{"compound": "CaMg3O4", "space_group": "#221", "method": "GGA-PBEsol", "density [g/cm³]": 3.448, "mean distance to the nearest neighbour [Å]": 2.200, "lattice constant a [Å]": 4.401, "mean distance from Ca to its 6 nearest neighbours [Å]": 2.200, "mean distance from Mg to its 6 nearest neighbours [Å]": 2.200}
{"compound": "Al3Ag", "space_group": "#123", "method": "GGA-PBE", "volume [Å³ per atom]": 16.8}
{"compound": "Heusler ScPd2In", "method": "GGA-PBEsol", "elastic constant C44 [GPa]": 69.81, "Poisson's ratio (Hill average)": 0.360, "longitudinal speed of sound in a polycrystal [km/s]": 4.620, "transverse speed of sound in a polycrystal [km/s]": 2.162, "elastic Debye temperature [K]": 281.5}
{"compound": "Li", "space_group": "Fm-3m", "method": "r²SCAN", "Poisson's ratio (Hill average)": 0.321, "experiment": "Li (bcc, Im-3m): Poisson's ratio 0.36"}
{"compound": "W2AlN", "space_group": "P63/mmc", "method": "r²SCAN", "lowest optical phonon at the zone centre (negative if imaginary) [cm⁻¹]": 13.02}
{"compound": "TiRhAl2", "space_group": "#187", "method": "GGA-PBEsol", "energy of formation [eV per atom]": -0.52}
{"compound": "AgCuAl", "space_group": "P3m1", "system": "on the lattice of NiCuAl", "method": "GGA-PBEsol", "calculated band gap [eV]": 0.00}
{"compound": "AlB2-type zirconium boride", "method": "r²SCAN", "volume [Å³ per atom]": 10.3, "experiment": "volume 10.18 Å³/atom (diffraction)"}